DFT results

1. CaIr2RhAl4 (10-10) (R-3m), 6.1 Å film: MGGAC calculated band gap 0.00 eV
2. SrScAgSSe2 (110) (Cmcm), 3.8 Å film: HISS calculated band gap 2.29 eV
3. La3Au2Si4 (001) (C2/m), 8.3 Å film: LDA calculated band gap 0.00 eV
4. HfPd3, film, in (0001) orientation,, about 12 Å thick, with Ni for the outermost Pd: HSE06 calculated band gap 0.00 eV
5. CeTeCl (100) (P4/nmm), 4.4 Å film: r²SCAN (remark: doubtful: the gap is so narrow that the bands may be crossed or inverted) calculated band gap 0.13 eV
6. Zr3CoBi (100) (P21/m), 13.5 Å film: AM05 calculated band gap 0.00 eV
7. InGaAl2N4 (010) (C2/m), 6.0 Å film: PBEsol calculated band gap 0.00 eV
8. Mn4ZrTiSe8 (P-1): HSE06 calculated band gap 0.00 eV
9. NiCu2Al2, (010) film, about 7 Å thick ({001} on the underlying tetragonal axes), with Sn for the outermost Al: HSE06 calculated band gap 0.00 eV
10. Rh3In4 (0001) (R-3m), 21.7 Å film: HSE06 calculated band gap 0.00 eV
11. Cs2HfBr5I (I4mm): TPSS calculated band gap 2.89 eV
12. AgCdHgBSe4 (I-4): TASK calculated band gap 0.72 eV
13. AlTiTaO6 (100) (P42nm), 9.2 Å film: HSE06 calculated band gap 4.19 eV
14. LaIrO4 (001) (P21/c), 3.7 Å film: BEEF-vdW calculated band gap 0.72 eV
15. FeNi6 (R-3): HISS calculated band gap 0.00 eV
16. Ta3Ru (110) (Fm-3m), 6.8 Å film: HSE06 calculated band gap 0.00 eV
17. Mo5Ag (100) (P2/m), 10.7 Å film: HSE06 calculated band gap 0.00 eV
18. Fe3Pt2Ni (C2/m), (010) surface, 7.9 Å film: HSE12s calculated band gap 0.00 eV
19. Ta5Mn4Rh (101) (P4/mmm), 11.8 Å film: HSE06 calculated band gap 0.00 eV
20. Ni7Zn3 (010) (C2/m), 3.6 Å film: HSE06 calculated band gap 0.00 eV
21. Ti3Ru2Cu (110) (P4/mmm), 8.6 Å film: HSE06 calculated band gap 0.00 eV
22. Co3Si, film, in (100) orientation,, about 8 Å thick, with Ni for the outermost Co: HSE06 calculated band gap 0.00 eV
23. NaAg2AsO4 (I-42m), (100) surface, 9.9 Å film: HISS calculated band gap 2.84 eV
24. SrZn2P2 (P-3m1): HLE16 calculated band gap 1.73 eV [expt.: band gap 1.7 eV (powder, diffuse reflectance)]
25. Ga2Al3P5 (R3m): PBEsol calculated band gap 1.35 eV
26. KAgReBr3Cl3 (P1): r2SCANh (remark: doubtful) calculated band gap 2.29 eV
27. RbZnP (11-20) (P63/mmc), 6.1 Å film: PBEsol calculated band gap 1.09 eV
28. YScZnIn (P42/mmc): PBEsol+SOC calculated band gap 0.00 eV
29. Mg3PtAu2 (110) (P4/mmm), 11.2 Å film: HSE06 calculated band gap 0.00 eV
30. Cs3Rb2I5, (100) film, about 8 Å thick ({211} on the underlying cubic axes), with Na for the outermost Cs: LDA calculated band gap 3.54 eV
31. YNi6Ge6 (P6/mmm): HISS calculated band gap 0.00 eV
32. In2CrO6 (I-42m): GW (G₀W₀@r2SCAN) calculated band gap 3.35 eV